We ran PBEsol on BaSrZrTiO₆ (Pmm2, No. 25) and found that its lattice constant a is 4.061 Å, its lattice constant b is 5.710 Å, its lattice constant c is 5.719 Å, its density is 5.760 g/cm³, its mean distance to the nearest neighbour is 2.143 Å and its shortest distance from O to its first shell of neighbours is 1.935 Å.
We ran PBEsol on Hf₂Zr₃O₁₀ (I4/mmm, No. 139) ((001)-plane biaxial strain: -1%) and found that its hole mass (harmonic mean over directions) is 0.715 m_e, its energy relative to the unstrained cell is 4.634 meV/atom and its mean in-plane stress, positive in tension is -6.569 GPa.
We ran PET-OMAD-S (machine-learned potential) on Mg₆S₃Te₂Se (P31m, No. 157) and found that its lowest optical phonon at the zone centre (negative if imaginary) is 57.78 cm⁻¹.
We ran r2SCAN on Ti3W3SiGe2 (P-62m) and found that its energy of formation is -0.4 eV per atom.
We ran r²SCAN+D3(BJ)-ATM on InGa₅P₆ (Cm, No. 8) ((001)-plane biaxial strain: +3%) and found that its volume is 22 Å³ per atom.
When ZrO2 (P42/nmc) (+0.75% uniaxial strain along [110]) is calculated with rigid-ion Morse (force field) (remark: doubtful), the volume is 11 Å³ per atom. As measured, unstrained ZrO2 (P42/nmc) has a volume of 11.16 Å³/atom (diffraction).
We ran GW (G0W0@PBE) on GeSiO₄ (Cmmm, No. 65) (under biaxial strain of +2% in the (001) plane, other dimensions fixed) and found that its calculated band gap is 5.0 eV.
We ran PBEsol on antiperovskite La₃AlC ((001)-plane biaxial strain: +1.5%) and found that its density of states within about 0.2 eV of the Fermi level is 0.796 states/eV per atom.
We ran PET-OMAD-S+D3(BJ) (machine-learned potential) on Bi₂SbSe₃ (P3m1, No. 156) (under biaxial strain of +2% in the (0001) plane, other dimensions fixed) and found that its energy relative to the unstrained cell is 6.763 meV/atom and its mean in-plane stress, positive in tension is 1.944 GPa.
We ran MEAM (force field) on FePd (R3̄m, No. 166) ((101̄0)-plane biaxial strain: -3%) and found that its energy relative to the unstrained cell is 19.23 meV/atom and its mean in-plane stress, positive in tension is -7.883 GPa.
When Cd₈SSe₄Te₃ (P3m1, No. 156) is calculated with PET-OMAD-S (machine-learned potential), the elastic constant C44 is 12.15 GPa.
When Pt₁₀PbSnSi₂ (Pmmm, No. 47) (under +5.4% shear between [100] and [010]) is calculated with PBEsol, the calculated band gap is 0.0 eV.
We ran r2SCAN on WN (P6₃/mmc, No. 194) and found that its volume is 10 Å³ per atom. In experiments on WN (P-6m2), the volume is 10.23 Å³/atom (diffraction).
When h-BN (+1.6% uniaxial strain parallel to [11̄00]) is calculated with non-SCC DFTB+LJ (tight binding), the mean electron mass is 0.59 electron masses.
We ran PBE on a nanosheet of LaYGeI₂ (biaxial in-plane strain ε = -1.5%) (remark: doubtful: the gap is so narrow that the bands may be inverted) and found that its hole mass (harmonic mean over directions) is 0.487 m_e.
When wurtzite MgTe (+2.4% uniaxial strain parallel to [0001]) is calculated with MACE-MPA-0 (machine-learned potential), the energy relative to the unstrained cell is 3.177 meV/atom and the uniaxial stress, positive in tension is 1.247 GPa.